Formula, Space group, System, Theory, Result, lab value
Ge3Si, No. 187, -, GGA-PBE, elastic stiffness coefficient c33 155.9 GPa; elastic stiffness coefficient c44 42.80 GPa, -
Mo2O11V2, No. 166, -, PBE+D3(BJ), elastic stiffness coefficient c33 47.19 GPa; elastic stiffness coefficient c44 23.06 GPa; Poisson's ratio (Voigt–Reuss–Hill average) 0.267, -
hafnium nitride (HfN), No. 194, -, DFT-LDA, elastic stiffness coefficient c33 603.6 GPa; elastic stiffness coefficient c44 140.1 GPa; Poisson's ratio (Voigt–Reuss–Hill average) 0.249; longitudinal sound speed in the polycrystalline material 6.118 km s⁻¹; transverse sound velocity v_t of the polycrystalline aggregate 3.536 km s⁻¹; Debye temperature from elastic wave velocities 523.4 K, "HfN (Fm-3m): Debye temperature 421 K (calorimetric); HfN (cubic, Fm-3m): Poisson's ratio 0.25"
CdSe2Zn, No. 115, -, GGA-PBEsol, elastic stiffness coefficient c33 77.27 GPa; elastic stiffness coefficient c44 28.80 GPa, -
MgBr2, R-3m, on the lattice of MgCl2, DFT-LDA, elastic stiffness coefficient c33 121.3 GPa; elastic stiffness coefficient c44 33.98 GPa; Poisson's ratio (Voigt–Reuss–Hill average) 0.309, -
Bi2Ni, No. 157, -, GGA-PBE, elastic stiffness coefficient c33 43.54 GPa; elastic stiffness coefficient c44 8.46 GPa; Poisson's ratio (Voigt–Reuss–Hill average) 0.332; longitudinal sound speed in the polycrystalline material 2.395 km s⁻¹; transverse sound velocity v_t of the polycrystalline aggregate 1.200 km s⁻¹; Debye temperature from elastic wave velocities 136.5 K, -
HSi, No. 164, -, DFT-LDA, elastic stiffness coefficient c33 16.86 GPa; elastic stiffness coefficient c44 14.05 GPa; Poisson's ratio (Voigt–Reuss–Hill average) 0.186, -
Cd3S2Se, No. 164, -, GGA-PBEsol, elastic stiffness coefficient c33 121.4 GPa; elastic stiffness coefficient c44 39.48 GPa; Poisson's ratio (Voigt–Reuss–Hill average) 0.307; longitudinal sound speed in the polycrystalline material 4.415 km s⁻¹; transverse sound velocity v_t of the polycrystalline aggregate 2.328 km s⁻¹; Debye temperature from elastic wave velocities 283.1 K, -
Ga2PSb, P3m1, on the lattice of In2PSb, GGA-PBE, elastic stiffness coefficient c33 54.90 GPa; elastic stiffness coefficient c44 21.92 GPa; Poisson's ratio (Voigt–Reuss–Hill average) 0.014; longitudinal sound speed in the polycrystalline material 3.439 km s⁻¹; transverse sound velocity v_t of the polycrystalline aggregate 2.414 km s⁻¹; Debye temperature from elastic wave velocities 247.6 K, -
B4 magnesium selenide, -, -, vdW-DF-cx, elastic stiffness coefficient c33 65.55 GPa; elastic stiffness coefficient c44 13.89 GPa; Poisson's ratio (Voigt–Reuss–Hill average) 0.359; longitudinal sound speed in the polycrystalline material 4.508 km s⁻¹; transverse sound velocity v_t of the polycrystalline aggregate 2.116 km s⁻¹; Debye temperature from elastic wave velocities 236.3 K, -
HfSSe, P3m1, -, PBE+D3(BJ), elastic stiffness coefficient c33 44.58 GPa; elastic stiffness coefficient c44 12.90 GPa, -
potassium phosphide (K3P), No. 194, -, DFT-LDA, elastic stiffness coefficient c33 44.68 GPa; elastic stiffness coefficient c44 7.05 GPa; Poisson's ratio (Voigt–Reuss–Hill average) 0.292; longitudinal sound speed in the polycrystalline material 4.132 km s⁻¹; transverse sound velocity v_t of the polycrystalline aggregate 2.239 km s⁻¹; Debye temperature from elastic wave velocities 235.0 K, -
CdTe2Zn, No. 122, -, DFT-LDA, elastic stiffness coefficient c33 62.53 GPa; elastic stiffness coefficient c44 24.49 GPa; Poisson's ratio (Voigt–Reuss–Hill average) 0.335; longitudinal sound speed in the polycrystalline material 3.501 km s⁻¹; transverse sound velocity v_t of the polycrystalline aggregate 1.743 km s⁻¹; Debye temperature from elastic wave velocities 186.2 K, -
niobium nitride (NbN), No. 109, -, GGA-PBEsol, elastic stiffness coefficient c33 652.3 GPa; elastic stiffness coefficient c44 226.7 GPa; Poisson's ratio (Voigt–Reuss–Hill average) 0.205; longitudinal sound speed in the polycrystalline material 8.974 km s⁻¹; transverse sound velocity v_t of the polycrystalline aggregate 5.468 km s⁻¹; Debye temperature from elastic wave velocities 817.0 K, "NbN (hexagonal epsilon-NbN, P63/mmc): Poisson's ratio 0.272 (ceramic, 300 K, ultrasonic interferometry), longitudinal speed of sound 8.77 km/s (ceramic, 300 K, ultrasonic interferometry), transverse speed of sound 4.91 km/s (ceramic, 300 K, ultrasonic interferometry), Debye temperature 738 K (ceramic, 300 K, from elastic constants, ultrasonic interferometry)"
AsBIn2P2, No. 156, -, r²SCAN, "elastic stiffness coefficient c33 187.2 GPa; elastic stiffness coefficient c44 31.16 GPa; Poisson's ratio (Voigt–Reuss–Hill average) 0.374; theoretical Vickers hardness (H_v, empirical model) 3.042 GPa", -
GaInSe3, No. 155, lattice fixed to that of InGaS3, r²SCAN, elastic stiffness coefficient c33 177.2 GPa; elastic stiffness coefficient c44 22.43 GPa; Poisson's ratio (Voigt–Reuss–Hill average) 0.406; longitudinal sound speed in the polycrystalline material 5.036 km s⁻¹; transverse sound velocity v_t of the polycrystalline aggregate 2.004 km s⁻¹; Debye temperature from elastic wave velocities 248.1 K, -
InN2Sc, No. 123, -, GGA-PBE, elastic stiffness coefficient c33 275.6 GPa; elastic stiffness coefficient c44 125.7 GPa, -
S2SeTi3, No. 187, -, GFN1-xTB (tight binding), elastic stiffness coefficient c33 187.1 GPa; elastic stiffness coefficient c44 44.56 GPa; Poisson's ratio (Voigt–Reuss–Hill average) 0.294; longitudinal sound speed in the polycrystalline material 5.295 km s⁻¹; transverse sound velocity v_t of the polycrystalline aggregate 2.860 km s⁻¹; Debye temperature from elastic wave velocities 373.6 K, -
wurtzite zinc selenide, No. 186, -, DFT-LDA, elastic stiffness coefficient c33 135.8 GPa; elastic stiffness coefficient c44 25.44 GPa, -
AgNi, No. 166, -, GGA-PBEsol, elastic stiffness coefficient c33 270.0 GPa; elastic stiffness coefficient c44 51.18 GPa; largest atomic spin magnetic moment 0.215 μB; Poisson's ratio (Voigt–Reuss–Hill average) 0.334; longitudinal sound speed in the polycrystalline material 4.875 km s⁻¹; transverse sound velocity v_t of the polycrystalline aggregate 2.436 km s⁻¹, -
magnesium metagermanate (MgGeO3), No. 155, -, GGA-PBEsol, elastic stiffness coefficient c33 353.3 GPa; elastic stiffness coefficient c44 101.4 GPa; Poisson's ratio (Voigt–Reuss–Hill average) 0.265; longitudinal sound speed in the polycrystalline material 8.058 km s⁻¹; transverse sound velocity v_t of the polycrystalline aggregate 4.554 km s⁻¹; Debye temperature from elastic wave velocities 707.3 K, "MgGeO3 (ilmenite structure, R-3): longitudinal speed of sound 7.97 km/s (polycrystal), transverse speed of sound 4.21 km/s (polycrystal)"
NbO6Sr2Zr, No. 123, -, GGA-PBE, elastic stiffness coefficient c33 317.6 GPa; elastic stiffness coefficient c44 62.66 GPa, -
MoNbSe8W2, No. 187, -, GFN1-xTB (tight binding), elastic stiffness coefficient c33 87.95 GPa; elastic stiffness coefficient c44 8.31 GPa, -
O6PbSrTi2, No. 123, -, GGA-PBEsol, elastic stiffness coefficient c33 332.0 GPa; elastic stiffness coefficient c44 107.0 GPa; Poisson's ratio (Voigt–Reuss–Hill average) 0.259; longitudinal sound speed in the polycrystalline material 6.997 km s⁻¹; transverse sound velocity v_t of the polycrystalline aggregate 3.989 km s⁻¹; Debye temperature from elastic wave velocities 578.0 K, -